Computed values

- Pb4SSe3 [I4/mmm]: GFN1-xTB (tight binding) maximum zone-centre vibrational frequency of the computational cell 262.4 cm-1
- NaLiO8Cl2 [Amm2]: PET-OMat-S (machine-learned potential) V/N 13.7 A^3/atom
- zinc-blende CdSe: PBEsol V/N 28.2 A^3/atom; vs lab value: CdSe (P63mc): volume 28.05 Å³/atom (diffraction)
- TiBiAl₂O₆ [P4/mmm]: LDA density of states N(E) averaged over approximately EF ± 0.2 eV 0.352 states/eV per atom, spin polarization near the Fermi level 96.04 %, largest on-site spin moment 0.936 μB
- HfVN₂ [P4/mmm]: r2SCAN (remark: not the ground state) magnetization M 0.53 μB/atom
- GaAl₂N₂As [Imm2]: PET-OMat-S (machine-learned potential) (remark: without LO-TO splitting) highest optical phonon frequency at Γ 648 cm-1
- MnCoPd6 [P4/mmm]: LDA (VWN) density of states N(E) averaged over approximately EF ± 0.2 eV 1.313 states/eV per atom, spin polarization near the Fermi level -46.90 %, largest on-site spin moment 3.846 μB
- BaPbTiSnO₆ [F-43m], uniaxial [001] strain of +2.4%: HSEsol calculated band-gap energy 4.12 eV
- PbSiGe₂ [P-4m2]: LAK heat of formation 0.23 eV per atom
- La₂RuAlO₆ [P4/mmm]: PBE (remark: doubtful) largest on-site spin moment 0.496 μB
- ZrPt₂NiGe₄ [Pm]: PET-OMat-S (machine-learned potential) (remark: without LO-TO splitting) highest optical phonon frequency at Γ 241 cm-1
- ordered Ge₀.₂₅Sn₀.₇₅O [P4mm]: r2SCAN calculated band-gap energy 0.64 eV
- Ge₆SSe₃Te₂ [Cm]: RPBE electron band mass 0.27 m0
- NiSi [Pmmn], +2.4% uniaxial strain along [010]: PBEsol density of states N(E) averaged over approximately EF ± 0.2 eV 0.272 states/eV per atom, ⟨vF⟩ 5.658 10⁵ m/s, strain energy 1.581 meV/atom, uniaxial stress (tension positive) 1.940 GPa
- HfWO₅ [Pmma]: PET-MAD-S 1.6 (machine-learned potential) lowest q = 0 optical phonon frequency ν_opt (minus sign if imaginary) -255.5 cm-1
- Co3NiSi4 [P21], +3% biaxial strain in the (100) plane: PBE (remark: doubtful: the average over energy may be far from the value at the Fermi level itself, and can even change the other way) density of states N(E) averaged over approximately EF ± 0.4 eV 0.392 states/eV per atom
- Ga₃Al₃AsP₅ [P1]: PET-OMat-S (machine-learned potential) Debye temperature from elastic wave velocities 443.9 K
- Co₂NiSi₆ [P-3m1]: GFN1-xTB (tight binding) V/N 14.0 A^3/atom
- ScCu₂InS₄ [I-4], biaxial ε∥ = -0.75%, (100) plane: PBEsol strain energy 0.460 meV/atom, half-trace of the in-plane stress tensor (compression negative) -0.426 GPa
- SnSSe, 2D form: HSE06 (remark: doubtful) electron affinity (EA) 5.14 eV
- SrSbP [P4/nmm], +1.6% biaxial strain in the (001) plane: r2SCAN V/N 29.9 A^3/atom
- In5AlP2As4 [Pm], -2.4% biaxial strain in the (001) plane: PBE (remark: doubtful: the gap is so narrow that the bands may be crossed or inverted) calculated min. direct gap 0.043 eV
- Fe₃Au₃O₈ [R32]: PBE calculated band-gap energy 0.00 eV
- ordered Bi₂Se₀.₅Te₂.₅, 2D form, -1% uniaxial strain along the shortest lattice vector: PBEsol+D3 (remark: doubtful: the k-points may have missed a band edge, or a crossing of bands) IP 5.66 eV